Simulation summary

According to mBJ, monoclinic Be4Si3CN8 (C2) has an electron effective mass m* of 0.63 m₀.

At the DD-RSH-CAM level, Fr2K6Te3Se (Fmm2) (on the lattice of Fr2Rb6Te3Se) shows a calculated band gap of 3.34 eV.

In experiments on BeTe (F-43m), the highest zone-centre phonon is 461 cm⁻¹ (film, Raman scattering). At the r²SCAN level, tetragonal BeTe (beryllium telluride) (P4_2/mnm) (at a pressure of 1 GPa) (remark: without LO-TO splitting) shows a highest optical phonon frequency at Γ of 514 cm⁻¹.

According to PET-OMAD-S (machine-learned potential), In2Ga2PAs3 (R3m) (+3% biaxial strain in the (10-10) plane, other dimensions held) has a softest optical mode frequency at q = 0 (negative if unstable) of 38.13 cm⁻¹.

At the PBEsol+DMFT level, rhombohedral Pd3Ag (R-3m) shows a largest long-lived d-shell local moment in the paramagnetic state of 0.095 μ_B, a largest equal-time local magnetic moment of any d shell of 0.682 μ_B and a quasiparticle mass enhancement of 1.192.

At the Tersoff (force field) level, rhombohedral SiGe (R-3m) (+1.5% isotropic strain within the (0001) plane) shows an E(ε) − E(0) of 5.833 meV per atom and a mean biaxial stress (tension positive) of 2.866 GPa.

According to GGA-PBEsol, ZrTiTa2Mo6 (Amm2) has a volume per atom of 16.3 Å3/atom.

According to rVV10, MoSSe (Cm) has a volume per atom of 19.9 Å3/atom.

At the SevenNet-l3i5 (machine-learned potential) level, orthorhombic Sn3Si (Pmma) (remark: without LO-TO splitting) shows a highest optical phonon frequency at Γ of 286 cm⁻¹.

At the DD-RSH-CAM level, orthorhombic Mg5SeS2Te2 (Imm2) shows a calculated band gap of 3.21 eV.

As measured, MgSiO3 (enstatite (α1), Pbca) has a formation enthalpy of -1550 kJ/mol (298 K). At the AM05 level, MgSiO3 (C2/m) (remark: doubtful: it includes the strain energy of another functional's geometry) shows a formation enthalpy of -2.81 eV/atom.

At the SevenNet-0 (machine-learned potential) level, Cs2AuCl (R-3m) shows a Hill shear modulus of 2.91 GPa, a Young's modulus E in the Hill approximation of 8.00 GPa, an elastic constant C11 of 13.05 GPa, an elastic constant C12 of 7.87 GPa, an elastic constant C13 of 9.92 GPa and an elastic constant C33 of 13.91 GPa.